C20H16N4O4 (P-1): theory against experiment

Volume: calculated: r²SCAN+rVV10 8.88 Å³/atom | lab: 9.26 Å³/atom (100 K, diffraction)